Calculated properties

compound & space group & system & method & result & expt. \\
\hline
B6Ba2CaO12 & R-3, rhombohedral & - & HSE06 & calculated smallest valence-to-conduction band gap at the same k-point 7.053 eV; median of the optical transition energies 13.98 eV & - \\
CdMg5Te6 & P3m1 & - & HSE12s & calculated smallest valence-to-conduction band gap at the same k-point 2.594 eV & - \\
SO2 (sulfur dioxide) & Aea2, orthorhombic & +2% [010] uniaxial strain & HSE06+D3 & calculated smallest valence-to-conduction band gap at the same k-point 5.161 eV; reciprocal of the direction-averaged inverse hole effective mass 2.090 m0; strain-induced change in total energy -0.026 meV/atom; σ (uniaxial, tension positive) 0.196 GPa & - \\
Mo3S4Se2 & Cm, monoclinic & - & OFR2 & calculated smallest valence-to-conduction band gap at the same k-point 1.355 eV & - \\
AlO6SiTa & P4_2nm, tetragonal & - & r²SCAN & calculated smallest valence-to-conduction band gap at the same k-point 2.911 eV & - \\
Al2PSb & I-42d, tetragonal & -2.4% [100] uniaxial strain, lateral dimensions fixed & M06-2X & calculated smallest valence-to-conduction band gap at the same k-point 3.746 eV & - \\
Sr2AlTaO6 (strontium aluminum tantalate) & P4/mmm, tetragonal & initially P4/mmm, polymorph 2 & LDA & calculated smallest valence-to-conduction band gap at the same k-point 1.737 eV & - \\
C14H8S2 & P2_1/c, monoclinic & - & r²SCAN & calculated smallest valence-to-conduction band gap at the same k-point 2.791 eV & optical gap 3.25 eV (powder, absorption edge in diffuse reflectance) \\
Cu2GeSe3 (copper germanium selenide) & Cmc2_1, orthorhombic & under biaxial strain of -1.5% in the (010) plane, other dimensions fixed & N12-SX & calculated smallest valence-to-conduction band gap at the same k-point 0.997 eV & unstrained Cu2GeSe3 (Imm2): band gap 0.8 eV (thermal gap) \\
CaBPO5 & P3121 & - & LAK & calculated smallest valence-to-conduction band gap at the same k-point 6.194 eV & - \\
α-YSF & P4/nmm & - & HSE06 & calculated smallest valence-to-conduction band gap at the same k-point 2.162 eV; median of the optical transition energies 7.184 eV & - \\
Cs4N8Nb3Ta & P-4, tetragonal & - & r²SCAN & calculated smallest valence-to-conduction band gap at the same k-point 2.215 eV & - \\
GeN4Sc2Zn & I-42m, tetragonal & - & HSE06 & calculated smallest valence-to-conduction band gap at the same k-point 4.068 eV & - \\
CH4P2O & P-42_1m, tetragonal & at a pressure of 3 GPa & HSE06+D3(BJ) & calculated smallest valence-to-conduction band gap at the same k-point 2.737 eV; reciprocal of the direction-averaged inverse hole effective mass 0.982 m0 & - \\
Br5Cs2Li2Na & P1, triclinic & -3% [100] uniaxial strain & PBEsol+D3(BJ) & calculated smallest valence-to-conduction band gap at the same k-point 4.196 eV & - \\
CF3I & Cmce, orthorhombic & at a pressure of 1.5 GPa & HSE06+D3(BJ) & calculated smallest valence-to-conduction band gap at the same k-point 4.595 eV; reciprocal of the direction-averaged inverse hole effective mass 1.437 m0 & - \\
C2H8CdN2O4Te2 & P21/c & at 8 GPa & B3PW91 & calculated smallest valence-to-conduction band gap at the same k-point 3.382 eV & - \\
Cs2H5In & P4/mmm, tetragonal & +2% [110] uniaxial strain, lateral dimensions fixed & HSE06 & calculated smallest valence-to-conduction band gap at the same k-point 2.906 eV; reciprocal of the direction-averaged inverse hole effective mass 0.815 m0; strain-induced change in total energy 0.408 meV/atom; σ (uniaxial, tension positive) 0.411 GPa & - \\
AgCN (silver cyanide) & R3m, rhombohedral & - & r²SCAN+rVV10 & calculated smallest valence-to-conduction band gap at the same k-point 3.549 eV & - \\
chalcopyrite magnesium silicon arsenide & I-42d, tetragonal & (100) in-plane biaxial strain of -1.5% & SCAN & calculated smallest valence-to-conduction band gap at the same k-point 1.394 eV & unstrained MgSiAs2 (I-42d): optical gap 1.83 eV (at an unstated temperature) \\
Mg3Se5TeZn3 & P3m1, trigonal & - & PBEsol0 & calculated smallest valence-to-conduction band gap at the same k-point 2.340 eV & - \\
C2H8ClNOGe & P-1, triclinic & keeping the C2H8ClNOSi lattice & GW (G₀W₀@PBEsol) & calculated smallest valence-to-conduction band gap at the same k-point 6.712 eV & - \\
Al3GaInSb7Y2 & Cm, monoclinic & - & HSE06 & calculated smallest valence-to-conduction band gap at the same k-point 0.507 eV & - \\
MgAgAlSe3 & Cm & -3% uniaxial strain along [010], other dimensions held & HSE06 & calculated smallest valence-to-conduction band gap at the same k-point 1.980 eV; reciprocal of the direction-averaged inverse hole effective mass 0.851 m0; strain-induced change in total energy 6.009 meV/atom; σ (uniaxial, tension positive) -2.576 GPa & - \\